Q: What does r2SCAN give for TaV₃C₂N₂ (P3m1)?
A: The theoretical band gap is 0.00 eV.

Task: estimate the r2SCAN result for HfTaNbC₃ (Imm2) (uniaxial [100] strain of -1%).
Answer: mean atomic volume 11.5 Å³/atom

Task: estimate the r2SCAN result for LuScCu₂O₂Se₂ (P4mm).
Answer: mean atomic volume 15.3 Å³/atom

Q: What does PET-MAD-S 1.6 (machine-learned potential) give for GaScAl₃N₅ (P1)?
A: The transverse elastic wave velocity in the polycrystal is 5.058 km/s and the elastic-constant Debye temperature T_D is 745.7 K.

Task: estimate the PBEsol+D3(BJ) result for Li2MgCl2Br2 (Cmmm) (remark: without LO-TO splitting).
Answer: highest optical phonon frequency at Γ 384 1/cm

Task: estimate the LDA result for CaLa2Li3 (P4/mmm).
Answer: mean density of states in a window of roughly ±0.2 eV centred on E_F 1.394 states/eV per atom

Q: What does PBEsol give for Fr₂NaGaCl₆ (Fm-3m) (remark: doubtful)?
A: The harmonic mean of the directional hole effective masses is 1.796 m0.

Task: estimate the PBEsol result for wurtzite ZnO (P63mc) (+1.6% biaxial strain in the (10-10) plane).
Answer: mean atomic volume 11.9 Å³/atom
Experiment gives unstrained ZnO (P63mc) a volume of 11.80 Å³/atom (diffraction).

Task: estimate the r2SCAN result for BaLa₂Pt₃Sn₃ (R32).
Answer: mean density of states in a window of roughly ±0.4 eV centred on E_F 0.593 states/eV per atom and ω_max(Γ) of the simulation cell 184.1 1/cm

Q: What does GAM give for RbBaBi (P63/mmc)?
A: The lowest ω_opt(Γ) (< 0 if imaginary) is 37.47 1/cm.

Task: estimate the optB88-vdW result for Pb2HgSn3S6 (C2/m).
Answer: mean atomic volume 26.5 Å³/atom

Q: What does r2SCAN+D3(BJ) give for BTeF (R3m)?
A: The formation energy per atom is -1.10 eV/atom.